Measurements on K2Te (Fm-3m) find a volume of 45.15 Å³/atom (diffraction). When K2Te [No. 225] is calculated with r²SCAN+rVV10, the volume is 45 Å³/atom.